DFT results

* GeTiO3 (Pm-3m): DFT-r2SCAN energy of formation -2.1 eV/atom
* HfAl$_{2}$ (Fd$\bar{3}$m): DFT-PBE Poisson's ratio (Hill average) 0.189, longitudinal speed of sound in a polycrystal 5.732 km/s, transverse speed of sound in a polycrystal 3.549 km/s, elastic Debye temperature 450.0 K
* CsPbF$_{3}$ (Amm2): mBJ computed band gap 4.4 eV
* K$_{2}$WO$_{4}$ (C2/m), 6 GPa: r²SCANh computed smallest direct gap 6.494 eV
* MgCu2 (I4/mmm), +3% uniaxial strain along [100]: DFT-PBE (remark: doubtful) energy relative to the unstrained cell -1.028 meV/atom
* WSTe (P$\bar{6}$m2), +2.4% uniaxial deformation along [11$\bar{2}$0]: DFT (LDA) (remark: doubtful: it includes the strain energy of another functional's geometry) energy relative to the unstrained cell 8.723 meV/atom
* GeBiSbS4, sheet, +0.8% biaxial strain in its plane: PET-OMAD-S (machine-learned potential) energy relative to the unstrained cell 0.796 meV/atom, mean in-plane stress, positive in tension 0.881 N/m
* delafossite CuInO$_{2}$ (R$\bar{3}$m), under biaxial strain of -1.6% in the (11$\bar{2}$0) plane: PBEsol+D3 volume 14 Å³/atom; vs observed: unstrained CuInO2 (R-3m): volume = 13.60 Å³/atom (diffraction)
* GeSi$_{3}$ (P3m1), under biaxial strain of +1.2% in the (0001) plane: GW (G0W0 from PBE) computed band gap 0.8 eV
* Sn$_{2}$PtS$_{5}$Se (Cm), under biaxial strain of +3% in the (100) plane: HSE06@PBE computed smallest direct gap 1.636 eV
* MgNb$_{2}$O$_{6}$ (P2/c): DFT-PBEsol mean electron mass 4.09 m_e
* Ge4SSeTe2 (Pm): rev-vdW-DF2 hole mass (harmonic mean over directions) 0.197 m_e
* LiSrP (P$\bar{6}$2m): PET-OMat-S (machine-learned potential) energy of formation -1.0 eV/atom
* Fe6PtNi (P4/mmm), -0.75% biaxial strain in the (110) plane: DFT (LDA) density of states within about 0.2 eV of the Fermi level 1.049 states/eV per atom, spin polarisation near the Fermi level -53.07 %, largest spin moment on one atom 2.646 μB
* quartz (SiO$_{2}$) (P3$_{1}$21), under biaxial strain of -1% in the (0001) plane: BKS (force field) energy relative to the unstrained cell 0.753 meV/atom, mean in-plane stress, positive in tension -0.923 GPa
* ZrO$_{2}$ (C2/m): rigid-ion Morse (force field) energy relative to the Pnma structure -332.0 meV/atom